DFT-r2SCAN run on hexagonal gold rhenium nitride (AuReN2) [#187] finished: shear modulus = 114 GPa, Young's modulus = 299 GPa
DFT-HSE06 run on orthorhombic lanthanum aluminum phosphide (La2AlP3) [#62] finished: theoretical min. direct gap = 0.21 eV, theoretical Eg (with SOC) = 0.21 eV
DFT-r2SCAN run on monoclinic nickel iridium osmium telluride (Ni10Ir5OsTe32) [#12] finished: formation energy = -0.24 eV/atom
DFT-HSE06 run on trigonal KY2PTe2 [#164] finished: theoretical band gap Eg = 0.75 eV
DFT-r2SCAN run on Au2Ti2Ta2N3 [R-3m] finished: ρ_calc = 13.07 g/cm³, decomposition energy (negative if stable) = 147 meV per atom, cohesive energy = 6.23 eV/atom, N(EF) = 0.25 per eV per atom
DFT-r2SCAN run on tetragonal AlSbO4 (aluminium antimonate) [#113], (100) surface finished: specific surface energy = 1.49 J/m²
r²SCAN+U+rVV10 run on orthorhombic Ti2O3F2 [#65], (001) surface finished: ionization potential (IP) = 9.03 eV
r²SCAN+rVV10 run on orthorhombic cesium zinc telluride (Cs2ZnTe2) [#72] finished: ρ_calc = 4.65 g/cm³, decomposition energy (negative if stable) = -49 meV per atom, cohesive energy = 2.73 eV/atom
r²SCAN+rVV10 run on rhombohedral Hf2TeS3 [#166] finished: incompressibility = 48 GPa
DFT-HSE06 run on monoclinic dysprosium sesquioxide [#12] (remark: 4f levels left out) finished: theoretical min. direct gap = 5.76 eV, theoretical Eg (with SOC) = 5.53 eV; vs measured: Dy2O3 (Ia-3): band gap 4.8 eV, band gap 4.9 eV (optical edge)
DFT-r2SCAN run on monoclinic titanium tantalum niobium oxide (Ti4TaNbO13) [#10] finished: shear modulus = 71 GPa, Young's modulus = 190 GPa
DFT-r2SCAN run on trigonal niobium vanadium gold carbide (Nb3V9Au6C8) [#157] finished: magnetic moment per atom = 0.00 Bohr magnetons per atom
r²SCAN+rVV10 run on monoclinic rubidium tin arsenide (RbSn2As2) [#12] finished: atomic volume = 29.1 Å³ per atom
DFT-r2SCAN run on orthorhombic Zr36Ni11N12I [#25], (001) surface, NM calculation finished: specific surface energy = 1.98 J/m²
DFT-PBEsol run on monoclinic tantalum molybdenum boride (TaMoB2) [#12] finished: formation energy = -0.71 eV/atom
DFT-r2SCAN run on Ag37Bi2 [C2/m] finished: magnetic moment per atom = 0.00 Bohr magnetons per atom